Within r2SCAN meta-GGA, Tl2TeO4 [P42/mbc] is found to have an Eb (hydrogenic donor) of 47.5 meV, a donor Bohr radius of 12.8 angstrom and a static dielectric constant for point-charge screening of 12.1.

Within r2SCAN meta-GGA, a (10-11) slab of Rh3 Y1 [R-3m] is found to have a WF of 3.24 eV.

CH3NH3TlGe2Cl6 [P1] was studied in HSE06 hybrid DFT, where its computed VBM–CBM gap equals 3.66 eV.

Within r2SCAN+rVV10, O2 Se1 [P212121] is found to have an incompressibility of 25 GPa.

Gd1 O4 Rb2 Sc1 [Pnnm] was studied in r2SCAN+U, at the ground state's structure, where its Ce(III) 5d level depth below EC (est.) equals 0.25 eV.

Within DFT (PBEsol), a (110) slab of Mg1 Rh2 Zr1 [Fm-3m] is found to have a surface energy γ of 1.92 J m⁻².

Within vdW-DF-cx, Nb1 Se2 [P63/mmc] is found to have a ρ of 6.63 g/cm3, a decomposition energy (negative if stable) of -30 meV per atom and a D(EF) of 0.90 per eV per atom. In the lab, Nb1 Se2 (P63/mmc) shows a density of 6.3 g/cm³ (hexagonal, 298 K).

Within the study of doping limits (r2SCAN+rVV10, against HSE06's band edges), Bi9 La3 N4 O28 [Pmm2] is found to have an n-type Fermi-level pinning position below the conduction band edge of 1.38 eV.

Within r2SCAN+rVV10, the (011) surface of CuHgTeI [Pmma] is found to have a surface energy γ of 0.28 J m⁻².

Nb1 Rb1 Se2 [Pnma] was studied in DD-r2SCANH with spin-orbit coupling, where its computed VBM–CBM gap equals 0.94 eV.

Within r2SCAN meta-GGA, N3 Nb1 Ta2 [P-62m] is found to have a decomposition energy (negative if stable) of -6 meV per atom and a D(EF) of 0.10 per eV per atom.

Within HSE06 hybrid DFT, Ca1 O6 Sr2 W1 [P21/c] is found to have a computed minimum vertical gap between the valence and conduction bands of 4.70 eV and a computed Eg^SOC of 4.61 eV. In experiments on Ca1 O6 Sr2 W1 (P21/c), the band gap is 3.51 eV (double perovskite, powder, optical gap quoted from earlier work) and the optical gap is 3.6 eV (at room temperature, from the onset of optical absorption).